First-principles data

- IrAsTe [Pmn21, orthorhombic], -1% biaxial strain in the (100) plane: SCAN+rVV10 mean atomic volume 19.7 Å3/atom
- AlFe [Pm-3m, cubic]: AM05 mean atomic volume 11.5 Å3/atom [experiment: volume 12.32 Å³/atom (diffraction)]